compound; symmetry; system; measured; theory; volume [Å3/atom]
Al2GaScN4; Pmm2; -; -; mBEEF; 11.6
PdNb2; Fmmm; -; -; OFR2; 16.5
LaTiAs; P4/nmm; -; -; PET-MAD-S 1.6 (machine-learned potential); 22.7
B7NP6; I-4m2; -; -; GGA-PBEsol; 10.7
MoPt2; Immm; -; volume = 14.77 Å³/atom (diffraction); optB88-vdW; 15.5
NiCu2Pt; P4/mmm; -; -; EAM (force field); 11.7
GaMn2Ti; Fm-3m; -1.2% biaxial strain parallel to (001); -; MACE-MPA-0 (machine-learned potential); 13.5
AlZnAu2Li; P3m1; -; -; SevenNet-0 (machine-learned potential); 17.7
Ag2BaGe3; P6/mmm; -; -; HSE06; 22.3
Al2Ru2Ge; P-3m1; -; -; r²SCAN; 15.4
Hf2NS; P63/mmc; -; -; SOGGA; 13.8
EuC2; I4/mmm; -; EuC2 (C2/c): volume = 18.70 Å³/atom (298 K, diffraction); HSE12s; 18.7